ZrNb₇ (P2/m) | GFN1-xTB (tight binding) (remark: doubtful: it relaxed to a cell whose proportions differ from the given one's by over 8%) | average volume per atom: 20.4 Å^3/atom
ZnS (P6₃/mmc) | vdW-DF-cx | average volume per atom: 16.2 Å^3/atom; vs measured: ZnS (8-layer polytype, P63mc): volume 19.71 Å³/atom (diffraction)
MgSiN₂ (R3m) | MACE-MPA-0 (machine-learned potential) | average volume per atom: 11.1 Å^3/atom
TaPtS4 (P2/m), at 1 GPa | r²SCAN+D3(BJ) | average volume per atom: 19.4 Å^3/atom
Zn₂HfZrO₆ (Fm3̄m) | r²SCAN | average volume per atom: 13.4 Å^3/atom
Hf₅CN₄ (R3̄m) | PET-MAD-S 1.6 (machine-learned potential) | average volume per atom: 11.8 Å^3/atom
WMoP₂I₂ (P6̄m2) | rev-vdW-DF2 | average volume per atom: 20.7 Å^3/atom
Mo₂SbS₂ (P2₁/m), biaxially strained by -3% in the (001) plane | PBE | average volume per atom: 18.7 Å^3/atom; vs measured: unstrained Mo2SbS2 (P21/m): volume 18.68 Å³/atom (diffraction)
PbSi5Ge6 (Pmm2) | PBEsol | average volume per atom: 22.6 Å^3/atom
Bi₂RuFeO₆ (R3) | r²SCAN | average volume per atom: 12.5 Å^3/atom
Ba₂CaTeO₆ (I4/m) | PET-MAD-S 1.6 (machine-learned potential) | average volume per atom: 14.9 Å^3/atom
alpha-Mg₃Bi₂ (P3̄m1) | r²SCAN | average volume per atom: 27.8 Å^3/atom